Task: estimate the r2SCAN+rVV10 result for orthorhombic CsRb$_2$PuBr$_5$ (Immm).
Answer: cell volume per atom 41.8 Å³/atom

Q: What does r²SCAN give for NbMnRuIr (F-43m)?
A: The cell volume per atom is 15.1 Å³/atom.

Q: What does r²SCAN give for PdAu3Zn (P-1)?
A: The cell volume per atom is 16.2 Å³/atom.

Task: estimate the r2SCAN+rVV10 result for triclinic C$_{13}$H$_{15}$Fe$_2$O$_6$PS$_2$ (P$\bar{1}$).
Answer: cell volume per atom 10.7 Å³/atom

Task: estimate the r²SCAN result for Ra2BiNbO6 (R-3).
Answer: cell volume per atom 16.3 Å³/atom

Task: estimate the r²SCAN result for orthorhombic YRhAl$_4$ (Cmcm).
Answer: cell volume per atom 18.0 Å³/atom

Q: What does r²SCAN give for cubic HfCrCo$_4$ (F$\bar{4}$3m)?
A: The cell volume per atom is 13.0 Å³/atom.

Q: What does r2SCAN+rVV10 give for NiMn2Se5 (Cmcm)?
A: The cell volume per atom is 20.8 Å³/atom.

Task: estimate the r²SCAN result for orthorhombic Zr$_2$Mn$_2$In (Cmmm).
Answer: cell volume per atom 19.7 Å³/atom

Q: What does r2SCAN+rVV10 give for tetragonal ordered AgI$_{0.25}$Cl$_{0.75}$ (I$\bar{4}$2m)?
A: The cell volume per atom is 28.0 Å³/atom.

Task: estimate the r²SCAN result for tetragonal Y$_5$PtS$_4$ (I4/mmm).
Answer: cell volume per atom 21.9 Å³/atom

Q: What does r²SCAN give for Mg2Ni2Ge3 (C2/m)?
A: The cell volume per atom is 15.4 Å³/atom.

Q: What does r²SCAN give for trigonal Ti$_3$TaGe$_2$C$_2$ (P3m1)?
A: The cell volume per atom is 13.5 Å³/atom.

Task: estimate the r2SCAN+rVV10 result for monoclinic CaPTe$_3$ (P2$_1$/c).
Answer: cell volume per atom 30.7 Å³/atom

Q: What does r2SCAN+rVV10 give for monoclinic CdInSnCl$_5$ (C2/c)?
A: The cell volume per atom is 30.6 Å³/atom.

Q: What does r²SCAN give for cubic Ca$_6$Ge$_2$O (Fm$\bar{3}$m)?
A: The cell volume per atom is 24.3 Å³/atom.

Task: estimate the r²SCAN result for monoclinic Zr$_4$Nb$_2$C$_3$Sb$_3$ (C2/c).
Answer: cell volume per atom 17.3 Å³/atom

Task: estimate the r²SCAN result for monoclinic Ag$_2$Mn$_3$S$_6$ (C2/m).
Answer: cell volume per atom 18.8 Å³/atom

Task: estimate the r²SCAN result for tetragonal Ca$_2$Cu$_4$AuGe$_3$ (P$\bar{4}$m2).
Answer: cell volume per atom 17.6 Å³/atom

Q: What does r²SCAN give for orthorhombic Ag$_3$Au$_5$ (Pmm2)?
A: The cell volume per atom is 17.4 Å³/atom.

Task: estimate the r²SCAN result for hexagonal Hf$_3$Mn$_3$Ge$_2$Si (P$\bar{6}$2m).
Answer: cell volume per atom 16.2 Å³/atom

Task: estimate the r²SCAN result for tetragonal Zr$_2$FeRu$_5$B$_2$ (P4/mbm).
Answer: cell volume per atom 13.2 Å³/atom

Task: estimate the r2SCAN+rVV10 result for monoclinic Rb$_2$NpPu$_2$S$_6$ (C2/m).
Answer: cell volume per atom 30.4 Å³/atom

Q: What does r²SCAN give for BaAuZnGa2 (I-4m2)?
A: The cell volume per atom is 22.5 Å³/atom.

Q: What does r²SCAN give for TiCrRh6 (P4/mmm)?
A: The cell volume per atom is 13.8 Å³/atom.

Q: What does r²SCAN give for tetragonal FeRuIr$_2$ (I4/mmm)?
A: The cell volume per atom is 13.6 Å³/atom.

Task: estimate the r²SCAN result for monoclinic SrGeRuO$_5$ (C2/c).
Answer: cell volume per atom 12.8 Å³/atom

Q: What does r²SCAN give for hexagonal ScV$_6$Ge$_6$ (P6/mmm)?
A: The cell volume per atom is 15.0 Å³/atom.

Q: What does r2SCAN+U+rVV10 give for KFeCl4 (Pnna)?
A: The cell volume per atom is 27.9 Å³/atom.
In the lab, KFeCl4 (P21) shows a volume of 29.37 Å³/atom (293 K, diffraction).

Q: What does r²SCAN give for tetragonal ordered Rb$_{0.25}$K$_{0.75}$O$_2$ (I4/mmm)?
A: The cell volume per atom is 19.1 Å³/atom.

Q: What does r2SCAN+rVV10 give for tetragonal Rb$_2$AgCuCl$_6$ (I4/mmm)?
A: The cell volume per atom is 24.4 Å³/atom.

Task: estimate the r²SCAN result for cubic Ba$_2$PtAuZn$_6$ (Fm$\bar{3}$m).
Answer: cell volume per atom 23.8 Å³/atom